Computed values

* rhombohedral CdSnAsBi [R3m]: PET-OMAD-S (machine-learned potential) bulk modulus 38 GPa
* monoclinic Ti2ZrHfS8 [Pm], -2.4% (001) biaxial strain: GGA-PBEsol lattice constant a 6.243 Å, lattice constant b 3.562 Å, lattice constant c 10.04 Å, density 4.842 g/cm³, mean distance to the nearest neighbour 2.448 Å, shortest distance from S to its first shell of neighbours 2.383 Å
* TiO2 [P3121], +1% biaxial strain in the (0001) plane: GGA-PBEsol strain normal to the (0001) plane -1.319 %
* palladium ditelluride (PdTe2), two-dimensional crystal, isotropic in-plane strain of -2%: GGA-PBEsol hole mass (harmonic mean over directions) 0.326 m_e, energy relative to the unstrained cell 6.049 meV/atom, mean in-plane stress, positive in tension -0.752 N/m
* tetragonal AlGaIn2As4 [I-4]: PBE0@PBE calculated band gap 1.62 eV
* PtNi2 [P21/m], spins ferromagnetic: WC (remark: doubtful: it includes the strain energy of another functional's geometry) formation energy -0.02 eV/atom
* TiSnS3Se [P3m1]: LDA (remark: doubtful: it includes the strain energy of another functional's geometry) formation energy -0.88 eV/atom
* rock-salt ZrC [Fm-3m]: GGA-PBE volume 13.2 Å³/atom; vs observed: volume 12.98 Å³/atom (298 K, diffraction)
* A15 AuNb3: GGA-PBE density of states within about 0.2 eV of the Fermi level 1.459 states/eV per atom
* AgNiPdSn [Amm2]: GGA-PBEsol formation energy -0.22 eV/atom
* trigonal Nb2SSe2Te [P3m1], ordered, space group P3m1, 27% unlike pairs: LDA density of states within about 0.4 eV of the Fermi level 0.763 states/eV per atom
* orthorhombic ordered In0.75Ga0.25P [Pmmm], 1.5 GPa: GGA-PBEsol volume 19.4 Å³/atom
* Ga6Se7 [P21/m], +0.5% biaxial strain in the (001) plane: GGA-PBEsol energy relative to the unstrained cell 0.254 meV/atom, mean in-plane stress, positive in tension 0.491 GPa
* stranskiite (Zn2CuAs2O8): GGA-PBEsol lattice constant a 5.098 Å, lattice constant b 5.315 Å, lattice constant c 6.738 Å, density 4.979 g/cm³, mean distance to the nearest neighbour 1.766 Å, shortest distance from Cu to its first shell of neighbours 1.902 Å; vs observed: density 5.1 g/cm³ (stranskiite, single crystal, from X-ray cell)
* HfLu [P-6m2], on the lattice of HfZr: LDA density of states within about 0.2 eV of the Fermi level 1.263 states/eV per atom, mean Fermi velocity 2.801 10⁵ m/s
* trigonal InGaNBi [P3m1], [11-20], [1-100] shear strain component = +2.25%: rev-vdW-DF2 mean distance to the nearest neighbour 2.247 Å, shortest distance from Ga to its first shell of neighbours 1.927 Å, longest distance from Ga to its first shell of neighbours 1.927 Å
* trigonal Al2YbYO6 [P-3m1]: r²SCAN mean electron effective mass 0.41 m_e
* MnO2 [Fm-3m]: GGA-PBE density of states within about 0.2 eV of the Fermi level 0.319 states/eV per atom, mean Fermi velocity 3.331 10⁵ m/s, spin polarisation near the Fermi level 99.22 %, largest spin moment on one atom 2.961 μB, energy relative to the Fd-3m structure 405.0 meV/atom; vs observed: MnO2 (rutile, P42/mnm): ordered moment 2.34 μB (for Mn, neutron scattering)
* orthorhombic SnMoS4 [Cmmm]: PET-OMat-S (machine-learned potential) volume 21.8 Å³/atom
* SnZnCl6, two-dimensional crystal: GGA-PBEsol calculated smallest direct gap 3.112 eV
* monoclinic Ta2AlLaS8 [Cm]: GGA-PBE volume 24.1 Å³/atom
* α-quartz silica, uniaxially strained by +3% along [1-100]: GW (G0W0@PBE) calculated band gap 8.63 eV; vs observed: unstrained SiO2 (quartz, P3121): band gap 9.0 eV (approximate)
* wurtzite ZnS [P63mc]: GGA-PBE shear modulus (Hill average) 32.41 GPa, Young's modulus (Hill average) 84.05 GPa, elastic constant C11 114.7 GPa, elastic constant C12 51.08 GPa, elastic constant C13 38.65 GPa; vs observed: shear modulus 33.3 GPa (single crystal), Young's modulus 87.3 GPa (single crystal), C11 131.2 GPa, C12 59 GPa (single crystal, ultrasonic), C13 50.9 GPa
* anatase-type zirconia: GW (G0W0@PBEsol) calculated smallest direct gap 5.981 eV; vs observed: ZrO2 (monoclinic, P21/c): smallest direct gap 5.3 eV (electron energy loss spectroscopy)